Computed values

W2RuN in P-6m2; MS-PBEl; ΔHf 0.0 eV atom⁻¹
Rb2CaCl2I2 in I4/mmm, (001) in-plane biaxial strain of -1%; DFT-PBEsol; strain energy per atom 1.197 meV/atom; average of the two in-plane principal stresses (tension taken as positive) -0.532 GPa
In3Ga2P3As2 in Imm2, (001) in-plane biaxial strain of +2%; MACE-MPA-0+D3(BJ) (machine-learned potential); volume per atom 25 Å^3/atom
epsilon-Fe, (11-20) in-plane biaxial strain of +0.75%; PET-OMat-S (machine-learned potential) (remark: without LO-TO splitting); top zone-centre optical mode 266 cm^-1
SiH3Br in Cmc21; rVV10; calculated smallest direct gap 4.422 eV
V4SiC2P in P-6m2; DFT-HSE06; volume per atom 11 Å^3/atom
Ba2Bi3 in Immm, (001) in-plane biaxial strain of -1%; DFT-HSE06; DOS near EF (about ±0.2 eV) 0.341 states/eV per atom; strain energy per atom 2.098 meV/atom; average of the two in-plane principal stresses (tension taken as positive) -0.903 GPa
Ni8AgAu in P2/m; PBEsol+SOC; DOS near EF (about ±0.2 eV) 1.571 states/eV per atom; maximum local spin moment 0.664 μB; maximum absolute local orbital moment 0.055 μB
ZnCdSSe in Cm, at 0.5 GPa; vdW-DF; volume per atom 26 Å^3/atom
GaAlB2N4 in R3m; DFT-r2SCAN; unit-cell parameter a 2.867 angstrom; unit-cell edge length c 28.30 angstrom; density 4.310 g/cm³; mean nearest-neighbour distance 1.663 angstrom; shortest bond length from B to its first coordination sphere 1.513 angstrom; distance from B to its farthest first-shell neighbor 1.523 angstrom
Sr2AuP in Fm-3m; DFT-PBEsol; harmonic average of the effective mass of holes over crystal directions 0.152 m₀; modulus of rigidity (Hill average) 30.69 GPa; isotropic Young's modulus in the Voigt–Reuss–Hill (VRH) scheme 76.64 GPa; stiffness matrix element C11 108.6 GPa; stiffness matrix element C12 21.99 GPa
ordered PbS0.75Se0.25 in Pmmm; PET-OMat-S (machine-learned potential); modulus of rigidity (Hill average) 25.08 GPa; isotropic Young's modulus in the Voigt–Reuss–Hill (VRH) scheme 64.36 GPa; Voigt-Reuss-Hill Poisson ratio ν_VRH 0.283; longitudinal sound velocity vl (polycrystalline) 3.327 km/s; vt (polycrystal) 1.830 km/s; Debye temperature derived from elastic moduli 200.4 K
GaB2N2P in I-4m2, at 6 GPa; M08-HX; calculated smallest direct gap 4.632 eV
Lu2InSe in R-3m; DFT-PBEsol; Debye temperature derived from elastic moduli 226.2 K
BaCdOS in P6_3mc; DFT-HSE06; calculated band-gap energy 3.0 eV
CuNiO2 in C2/m, (001) in-plane biaxial strain of +1%; N12; volume per atom 9 Å^3/atom
AlBNP in Pmc2_1; DFT-r2SCAN; ΔHf -0.7 eV atom⁻¹
CdZn5Se6 in P3m1, in the unit cell of MgZn5Se6; DFT-r2SCAN; calculated smallest direct gap 1.534 eV [experiment: unstrained CdZn5Se6 (alloy, F-43m): band gap = 2.43 eV (295 K, free-exciton photoluminescence)]
ordered W0.5Mo0.5Pt in I4/mmm; DFT-r2SCAN; (ρλ)_ab 9.472 10⁻¹⁶ Ω m²; c-axis resistivity–mean free path product 9.682 10⁻¹⁶ Ω m²; energy relative to the Pmm2 phase 71.92 meV/atom
Mg2SnSe4 in I-42m; DFT-PBEsol; average electron effective mass 0.22 m₀
BeCdSe2 in Cm, (010) in-plane biaxial strain of -2.25%; DFT-PBEsol; volume per atom 21 Å^3/atom
GaSiO3 in P-31m; DFT-PBEsol; calculated band-gap energy 3.8 eV
Sr2CuO2F2 in I4/mmm; r2SCAN+rVV10; ΔHf -2.9 eV atom⁻¹
Y2Zr4Pt5Rh in I4/mmm; rev-vdW-DF2 (remark: doubtful: it includes the strain energy of another functional's geometry); ΔHf -1.0 eV atom⁻¹